Computed values

crystal, space group, case, method, remark, result, experiment
BiSc3Se6, Pm, -, rVV10, -, average electron effective mass 0.93 m₀, -
AgCd2AlO4, I-42m, -, HSE, -, formation energy from the elements -1.49 eV/atom, -
TiGe3C4, R3m, -, GFN1-xTB (tight binding), -, bulk modulus B 158 GPa, -
Ba2Ag5BiSe5S, Cm, -, r²SCAN, -, reciprocal of the direction-averaged inverse hole effective mass 0.884 m₀; highest phonon frequency at q = 0 for the cell used in the calculation 230.2 1/cm; mixing energy relative to Ba2Ag5BiS6 and Ba2Ag5BiSe6 in the C2/m structure 3.271 meV per atom, -
B2 RuZr, Pm-3m, -, HSE, -, atomic volume 17.1 Å³/atom, volume = 17.21 Å³/atom (diffraction)
Sn5Si3, Amm2, -, GFN1-xTB (tight binding), -, frequency of the lowest Γ-point optical mode (negative values denote imaginary frequencies) -30.11 1/cm, -
LuAlTa2O8, P2/m, on the lattice of ScAlTa2O8, HSE, -, computed Eg^dir 3.986 eV, -
Pb2MnTeO6, Fm-3m, -, PET-OMat-S (machine-learned potential), not the ground state, atomic volume 13.8 Å³/atom, -
Cu3AlGa2S6, C2/m, -, GGA-PBEsol, doubtful, static εr 12.5, -
Al2CS, P-4m2, at 1.5 GPa, LDA, -, atomic volume 14.6 Å³/atom, -
MoPt4, I4/m, -, r²SCAN, -, atomic volume 15.2 Å³/atom, -
TaNb3Rh4In2, Amm2, -, LDA, -, D(E) averaged from about 0.4 eV below to about 0.4 eV above EF 0.808 states/eV per atom, -
BaMgAl3, I-4m2, -, GGA-PBEsol, without LO-TO splitting, highest-frequency Γ mode without LO–TO splitting 322 1/cm, -
Ga2MoWO8F2, P-4m2, -0.8% uniaxial strain along [100], GGA-PBEsol, -, atomic volume 13.1 Å³/atom, -
AgInSe2, P3m1, -, HSE, -, D(E) averaged from about 0.2 eV below to about 0.2 eV above EF 0.093 states/eV per atom, -
LiLa2CuO2S2, P-4m2, +0.8% biaxial strain in the (100) plane, r2SCAN+D4, -, static εr 18.7, -